{"compound": "ScBN2", "space_group": "Pmn21", "method": "GGA-PBEsol", "density [g/cm³]": 4.036, "mean distance to the nearest neighbour [Å]": 1.650, "lattice constant a [Å]": 2.906, "lattice constant b [Å]": 5.418, "lattice constant c [Å]": 4.379, "mean distance from the Sc site to its 4 nearest neighbours [Å]": 2.136}
{"compound": "Ti5CN4", "space_group": "C2/m, #12", "system": "-1% isotropic strain within the (001) plane", "method": "GGA-PBEsol", "longest distance from Ti to its first shell of neighbours [Å]": 2.138, "strain normal to the (001) plane [%]": 0.524}
{"compound": "Al2BiLaO6", "space_group": "P4/mmm, #123", "method": "PET-OMat-S (machine-learned potential)", "elastic constant C44 [GPa]": 143.2, "Poisson's ratio (Hill average)": 0.238, "longitudinal speed of sound in a polycrystal [km/s]": 6.831, "transverse speed of sound in a polycrystal [km/s]": 4.007, "elastic Debye temperature [K]": 595.4}
{"compound": "Nb3CaBa2O9", "space_group": "Cmmm, #65", "method": "MACE-MPA-0 (machine-learned potential)", "lowest optical phonon at the zone centre (negative if imaginary) [cm⁻¹]": -122.7}
{"compound": "MoW3Se4Te4", "space_group": "Pmm2, #25", "system": "uniaxial [001] strain of -3%", "method": "GW (G₀W₀@PBE)", "calculated smallest direct gap [eV]": 1.063}
{"compound": "TaTiSiGe", "space_group": "Pmm2, #25", "method": "r2SCAN+rVV10", "density of states within about 0.2 eV of the Fermi level [states/eV per atom]": 0.482}
{"compound": "wurtzite GaP", "space_group": "P63mc", "method": "GGA-PBEsol", "lowest optical phonon at the zone centre (negative if imaginary) [cm⁻¹]": 72.23}
{"compound": "PdFeB2", "space_group": "Amm2, #38", "method": "GGA-PBEsol", "density of states within about 0.2 eV of the Fermi level [states/eV per atom]": 0.403, "mean Fermi velocity [10⁵ m/s]": 3.604, "spin polarisation near the Fermi level [%]": -10.46, "largest spin moment on one atom [μB]": 1.359}
{"compound": "W2Mo2GeSi7", "space_group": "P4mm", "system": "+1.2% biaxial strain in the (001) plane", "method": "r2SCAN meta-GGA", "strain normal to the (001) plane [%]": -0.400}
{"compound": "WMoN2", "space_group": "Cc", "system": "-3% biaxial strain in the (001) plane", "method": "GGA-PBEsol", "density of states within about 0.4 eV of the Fermi level [states/eV per atom]": 0.442, "energy relative to the unstrained cell [meV/atom]": 37.59, "mean in-plane stress, positive in tension [GPa]": -20.14}
{"compound": "SnGe5O3Se3", "system": "2D form", "method": "GGA-PBE", "hole mass (harmonic mean over directions) [m_e]": 0.730}
{"compound": "LiYPCl", "space_group": "R3m", "system": "+0.75% biaxial strain in the (0001) plane", "method": "r2SCAN+rVV10", "energy relative to the unstrained cell [meV/atom]": 0.787, "mean in-plane stress, positive in tension [GPa]": 0.879}
{"compound": "zinc tin nitride (ZnSnN2)", "space_group": "P3m1, #156", "method": "BLYP", "volume [Å³ per atom]": 14.7}
{"compound": "Nb2Sn2PtS10", "space_group": "Cm, #8", "method": "PET-OMAD-S+D3(BJ) (machine-learned potential)", "volume [Å³ per atom]": 19.3}
{"compound": "tungsten phosphide (WP)", "space_group": "P-6m2, #187", "experiment": "WP (Pnma): volume = 14.39 Å³/atom (diffraction)", "method": "PET-MAD-S 1.6 (machine-learned potential)", "volume [Å³ per atom]": 14.5}
{"compound": "ZrBaO2Cl2", "space_group": "P4mm, #99", "system": "at 8 GPa", "method": "HSE06@PBE", "calculated smallest direct gap [eV]": 3.987}